Ni₃AgN (space group Pm3̄m) by r²SCAN -> density of states within about 0.4 eV of the Fermi level 0.841 states/eV per atom
lead strontium iridium oxide Pb$_{2}$SrIrO$_{6}$ (space group Fm$\bar{3}$m), at 3 gigapascals by PBEsol -> lattice constant a 8.342 Å, density 9.041 g/cm³, mean distance to the nearest neighbour 2.135 Å, shortest distance from Sr to its first shell of neighbours 2.294 Å, longest distance from Sr to its first shell of neighbours 2.294 Å, change in volume -2.354 %
Fe-Sn compound Fe$_{3}$Sn (space group Fm$\bar{3}$m) by MACE-MPA-0 (machine-learned potential) -> volume 13.7 Å³ per atom [measured: Fe3Sn (P63/mmc): volume = 13.98 Å³/atom (diffraction)]
InAgKCsCl$_{6}$ (space group I$\bar{4}$m2) by PBEsol -> volume 27.5 Å³ per atom
zinc-blende iron mononitride, +1.6% uniaxial deformation along [110], cell otherwise fixed by PBEsol -> lowest optical phonon at the zone centre (negative if imaginary) 627.2 cm⁻¹
α-iron(III) oxide (space group R$\bar{3}$c), biaxially strained by +1.5% in the (0001) plane by PBE (remark: doubtful: the run may have ended in a false, metastable or unconverged electronic or spin state) -> hole mass (harmonic mean over directions) 1.074 m_e, largest spin moment on one atom 3.627 μB [measured: unstrained Fe2O3 (α, R-3c): ordered moment = 4.9 μB (for Fe, 4.2 K)]
ordered LiTa$_{0.5}$Nb$_{0.5}$O$_{3}$ (space group R3), biaxially strained by +3.6% in the (0001) plane by PBE -> strain normal to the (0001) plane -1.734 %
W2SSe3 (space group Pmn21), -2.25% biaxial strain in the (001) plane by MACE-MPA-0+D3(BJ) (machine-learned potential) -> energy relative to the unstrained cell 14.98 meV/atom, mean in-plane stress, positive in tension -5.410 GPa